{"compound": "Mg3Y", "space_group": "Pm-3m", "method": "r2SCAN+rVV10", "volume per atom [Å³ per atom]": 25.2}
{"compound": "VRuPtAu", "space_group": "Pmmm", "system": "(100) in-plane biaxial strain of -1.5%", "method": "r2SCAN+D3(BJ)-ATM", "remark": "doubtful", "total magnetic moment per atom [μB per atom]": 0.08}
{"compound": "CuAgBi2O4", "space_group": "C2/m", "method": "LDA", "GH [GPa]": 19.51, "isotropic Young's modulus in the Voigt–Reuss–Hill (VRH) scheme [GPa]": 53.65, "maximum phonon frequency at Γ (simulation cell) [1/cm]": 663.2, "Poisson's ratio (Hill)": 0.375, "longitudinal wave velocity of the polycrystalline aggregate [km/s]": 3.490, "polycrystalline transverse sound velocity [km/s]": 1.562}
{"compound": "strontium metavanadate (SrV2O6)", "space_group": "C2/m", "system": "keeping the CaV2O6 lattice", "method": "MVS", "calculated band gap [eV]": 3.32}
{"compound": "KBe2BO3F2", "space_group": "R32", "method": "HSE06", "calculated band gap [eV]": 8.13, "measured": "optical gap = 9.7 eV (7 K, lowest)"}
{"compound": "BePb2Sn3Te6", "space_group": "C2/m", "method": "HSE06", "calculated Eg^dir [eV]": 0.505}
{"compound": "Ta2VNi", "space_group": "P4/mmm", "method": "GGA-PBEsol", "electronic density of states near the Fermi level (within about 0.2 eV) [states/eV per atom]": 1.050, "average electron speed at the Fermi level [10⁵ m/s]": 3.237, "GH [GPa]": 60.09, "isotropic Young's modulus in the Voigt–Reuss–Hill (VRH) scheme [GPa]": 165.0, "single-crystal elastic constant C11 [GPa]": 289.0, "single-crystal elastic constant C12 [GPa]": 205.3}
{"compound": "Ba5Au2O8", "space_group": "I4/mmm", "method": "LDA", "calculated Eg^dir [eV]": 1.225}
{"compound": "CoAl2", "space_group": "Fm-3m", "system": "keeping the PtAl2 lattice", "method": "r2SCAN+rVV10", "total magnetic moment per atom [μB per atom]": 0.00}
{"compound": "indium germanate (In2Ge2O7)", "space_group": "P21/c", "method": "AM05", "remark": "doubtful: it includes the strain energy of another functional's geometry", "formation enthalpy [eV per atom]": -1.59}
{"compound": "HgGa4P4Te", "space_group": "R3m", "system": "keeping the HgGa4P4Se lattice", "method": "PET-MAD-S 1.6 (machine-learned potential)", "remark": "without LO-TO splitting", "ω_max(Γ) [1/cm]": 395}
{"compound": "Ta2AlC", "space_group": "R3m", "system": "keeping the V2AlC lattice", "method": "WC", "electronic density of states near the Fermi level (within about 0.2 eV) [states/eV per atom]": 0.244, "average electron speed at the Fermi level [10⁵ m/s]": 6.957}
{"compound": "Mn2FePb", "space_group": "P4/mmm", "method": "r²SCAN", "total magnetic moment per atom [μB per atom]": 2.61}
{"compound": "In3GaAsSb3", "space_group": "R3m", "method": "PET-MAD-S 1.6 (machine-learned potential)", "remark": "without LO-TO splitting", "ω_max(Γ) [1/cm]": 213}
{"compound": "α-GeTe", "space_group": "R3m", "system": "-0.5% uniaxial strain along [1-100]", "method": "HSE06", "calculated band gap [eV]": 0.69, "measured": "unstrained GeTe (R3m): optical gap = 0.5 eV"}
{"compound": "Al2Ga2GeSb2Te", "space_group": "C2", "method": "LDA", "me* [mₑ]": 0.14}
{"compound": "chalcostibite CuSbS2", "space_group": "Pnma", "method": "TASK", "calculated band gap [eV]": 1.27, "measured": "band gap = 1.5 eV"}
{"compound": "SnBiF5", "space_group": "C2/c", "method": "SevenNet-0 (machine-learned potential)", "volume per atom [Å³ per atom]": 21.4}
{"compound": "MgNiO2", "space_group": "Pmmm", "method": "HSE06+BSE", "electron–hole binding energy of the lowest direct excitonic state [eV]": 3.424}
{"compound": "In3Ga2AsSb4", "space_group": "R3m", "system": "-2.25% uniaxial strain along [0001]", "method": "HSE06", "calculated band gap [eV]": 0.24}
{"compound": "MnFe2Si", "space_group": "Fm-3m", "system": "uniaxially strained by +1.5% along [001]", "method": "AM05", "volume per atom [Å³ per atom]": 10.5, "measured": "unstrained MnFe2Si (Fm-3m): volume = 10.92 Å³/atom (diffraction)"}
{"compound": "ordered GaP0.75As0.25", "space_group": "P3m1", "method": "r²SCAN", "remark": "without LO-TO splitting", "ω_max(Γ) [1/cm]": 382}
{"compound": "HgCd4SSe4", "space_group": "R3m", "method": "SOGGA", "remark": "doubtful: the gap is so narrow that the bands may be crossed or inverted", "calculated Eg^dir [eV]": 0.051}
{"compound": "PtP2", "space_group": "C2/c", "method": "r²SCAN", "remark": "doubtful: the gap is so narrow that the bands may be inverted", "harmonic mean of the directional hole effective masses [mₑ]": 0.579}
{"compound": "Sr2LuSbO6", "space_group": "C2/m", "method": "AM05", "remark": "doubtful", "harmonic mean of the directional hole effective masses [mₑ]": 1.458}
{"compound": "Ag2ZnSiSSe3", "space_group": "Cm", "system": "-1.6% biaxial strain in the (100) plane", "method": "DD-r2SCANH", "calculated band gap [eV]": 1.91}
{"compound": "NaScCuAgCl6", "space_group": "R3", "method": "MACE-MPA-0 (machine-learned potential)", "K0 [GPa]": 25}
{"compound": "Ti5SiMo2Ru4", "space_group": "I4/mmm", "method": "SevenNet-0 (machine-learned potential)", "polycrystalline transverse sound velocity [km/s]": 2.445, "ΘD (elastic) [K]": 335.9}
{"compound": "Ga3Al3P2Sb4", "space_group": "P3m1", "method": "r²SCAN", "lattice constant a [Å]": 4.184, "c lattice constant [Å]": 20.77, "crystallographic density Dx [g/cm³]": 4.426, "average distance from each atom to its closest neighbor [Å]": 2.517}
{"compound": "Hf2Zr4BC3", "space_group": "C2", "method": "HSE12s", "calculated band gap [eV]": 0.00}
{"compound": "B2 iron monosilicide", "system": "(110) in-plane biaxial strain of +2%", "method": "HSE06", "strain energy per atom [meV atom⁻¹]": 11.02, "average in-plane stress (σxx + σyy)/2 (tensile > 0) [GPa]": 8.545}
{"compound": "delta′-dititanium nitride", "space_group": "I41/amd", "system": "(100) in-plane biaxial strain of -1%", "method": "SOGGA11", "electronic density of states near the Fermi level (within about 0.2 eV) [states/eV per atom]": 0.440, "strain energy per atom [meV atom⁻¹]": 3.208, "average in-plane stress (σxx + σyy)/2 (tensile > 0) [GPa]": -3.675}